Calculations on a tetracalcium trialuminate(1 1 0) slab [#217] (atoms: as cut) with DD-RSH-CAM, as a correction to r2SCAN (remark: a learned potential puts a cut that couldn't be used 0.45 J/m² lower) yield a depth of the valence band maximum below the vacuum level from DD-RSH-CAM of 9.08 eV and an E<sub>vac</sub> − E<sub>CBM</sub> (DD-RSH-CAM) of 1.10 eV. Calculations on a B1 Hf9 W4(10-10) slab [#194] with DFT (r2SCAN) (remark: on the second side of (10−10), next to Hf) yield a r2SCAN CO* dissociation barrier of 0.42 eV and a DFT-r2SCAN energy of side-by-side CO dissociation products of -5.73 eV. Calculations on a Ca2 O3 Sc1(1 1 2) slab [#71] with r2SCAN+rVV10 yield an electron work function of 3.19 eV. Calculations on aluminium sulfide [#9] with r2SCAN+rVV10 yield a shear modulus μ of 28 GPa and a Young's modulus E of 68 GPa. With r2SCAN+rVV10, we obtain for a Eu1 La2 O3(10-12) slab [#164] a surface formation energy of 1.00 J m⁻². Calculations on double perovskite Ba2ScNbO6 [Fm-3m] with DFT (r2SCAN) yield a theoretical energy band gap of 3.22 eV. With hybrid DFT (HSE06), we obtain for Ca1 Cs6 Te4 [#186] a theoretical direct band gap of 2.75 eV. With DFT (r2SCAN), we obtain for Co2 Fe8 Si1 [#12] a theoretical energy band gap of 0.00 eV. With DFT (r2SCAN), we obtain for a H<sub>i</sub> center in L21 MgNi<sub>2</sub>Sn a binding energy of a single interstitial H atom of -0.42 eV, a relaxation volume of one H interstitial of 4.2 Å³ and a change in total magnetization of the cell upon insertion of one H atom of 0.00 μB. Calculations on Ca7 Ge6 [#62] with DFT (r2SCAN) yield a mean energy for a set of vacant lattice sites of 1.09 eV. Calculations on Al1 O4 Si1 Tl1 [#14] with DFT (r2SCAN) (remark: without LO-TO splitting) yield an ω<sub>max</sub>(Γ) of 1147 1/cm. With r2SCAN, with faces that a learned potential relaxed and DFT didn't, we obtain for Fe1 Ga1 Mg1 O4 [#91] an energy of formation of a 5 nm nanocrystal based on surface slabs optimised with an ML potential instead of DFT of -2.066 eV/atom. Calculations on Be1 Fe1 Nb1 [#74] with DFT (r2SCAN) yield a magnetic moment of 0.00 μB/atom. With r2SCAN, against HSE06's band edges, we obtain for a F<sub>i</sub> center in ferroelectric orthorhombic hafnia a donor level below the CBM of 4.51 eV, an acceptor level above the VBM of 1.58 eV and a deepest defect level measured from the nearest band edge of 1.58 eV. With DFT (r2SCAN), we obtain for La1 O9 Sb3 [#11] an average volume per atom of 12.9 Å^3/atom. In experiments on La1 O9 Sb3 (P21/m), the volume is 13.25 Å³/atom (293 K, diffraction). With r2SCAN+rVV10, we obtain for KAsBr4 [C2/c] a shear modulus μ of 7 GPa and a Young's modulus E of 18 GPa.